Calculated properties

- ZrWC [P3m1]: WC mean atomic volume 14.2 A^3/atom
- SnSiO₄ [I4̄], -1.2% [001] uniaxial strain: r²SCAN mean atomic volume 17.8 A^3/atom
- antimony monoiodide [P6₃/mmc]: MACE-MPA-0 (machine-learned potential) mean atomic volume 31.9 A^3/atom
- Hf₂CP [P3̄m1]: r²SCAN mean atomic volume 15.2 A^3/atom
- antifluorite dicalcium germanide: PET-OMAD-S (machine-learned potential) mean atomic volume 30.0 A^3/atom [experiment: Ca2Ge (P63mc): volume = 31.39 Å³/atom (diffraction)]
- RhCuAl₂ [P4/mmm]: PET-OMAD-S (machine-learned potential) mean atomic volume 13.0 A^3/atom
- scheelite-type barium molybdate [I4₁/a], pressure: 6 GPa: GGA-PBEsol mean atomic volume 15.1 A^3/atom [experiment: BaMoO4 (I41/a) at ambient pressure: volume = 16.67 Å³/atom (298 K, diffraction)]
- niobium [Im3̄m]: GGA-PBEsol mean atomic volume 17.5 A^3/atom [experiment: volume = 18.07 Å³/atom (diffraction)]
- LaPt₅ [P6/mmm]: GGA-PBEsol mean atomic volume 18.3 A^3/atom [experiment: volume = 18.42 Å³/atom (diffraction)]
- ZrHfNb₂N₄ [P6̄m2]: PET-OMAD-S (machine-learned potential) mean atomic volume 11.0 A^3/atom
- W₇Ta [Pm3̄]: EAM (force field) mean atomic volume 16.6 A^3/atom
- B2 lithium iodide: PET-OMAD-S (machine-learned potential) mean atomic volume 27.7 A^3/atom [experiment: LiI (Fm-3m): volume = 27.00 Å³/atom (diffraction)]
- AlB2-type magnesium diboride [P6/mmm]: vdW-DF-cx mean atomic volume 9.7 A^3/atom [experiment: volume = 9.68 Å³/atom (diffraction)]
- Ca2ZnAs2 [I4/mmm]: PBEsol+D3(BJ) mean atomic volume 25.9 A^3/atom
- Al₃NP₂ [P3m1]: r²SCAN mean atomic volume 16.8 A^3/atom
- face-centered cubic silver, -0.75% (001) biaxial strain: PBEsol+SOC (remark: doubtful: the k-mesh, or the interpolation on it, may be too coarse) mean atomic volume 16.6 A^3/atom [experiment: unstrained Ag (Fm-3m): volume = 16.87 Å³/atom (diffraction)]
- Hg₂S [Pn3̄m]: GGA-PBEsol mean atomic volume 35.6 A^3/atom
- ZnInAlO₄ [R3m]: RPBE mean atomic volume 12.0 A^3/atom
- VCoSi [F4̄3m]: PET-OMat-S (machine-learned potential) mean atomic volume 13.3 A^3/atom [experiment: VCoSi (Pnma): volume = 12.23 Å³/atom (293 K, diffraction)]
- B2 TiRu [Pm3̄m], pressure: 6 GPa: r²SCAN mean atomic volume 14.1 A^3/atom [experiment: TiRu (Pm-3m) at ambient pressure: volume = 14.47 Å³/atom (diffraction)]
- BaCu₂S₂ [I4/mmm], +1.5% (001) biaxial strain: PET-MAD-S 1.6 (machine-learned potential) mean atomic volume 19.4 A^3/atom [experiment: unstrained BaCu2S2 (Pnma): volume = 19.51 Å³/atom (diffraction)]
- Ir₃Rh [Pm3̄m]: r²SCAN mean atomic volume 14.1 A^3/atom
- hexagonal diamond silicon [P6₃/mmc], pressure: 8 GPa: GGA-PBEsol mean atomic volume 18.6 A^3/atom [experiment: Si (Fd-3m) at ambient pressure: volume = 20.02 Å³/atom (diffraction)]
- 2H-silicon carbide [P6₃mc], +3% (0001) biaxial strain: GGA-PBE mean atomic volume 11.1 A^3/atom [experiment: unstrained SiC (P63mc): volume = 10.34 Å³/atom (diffraction)]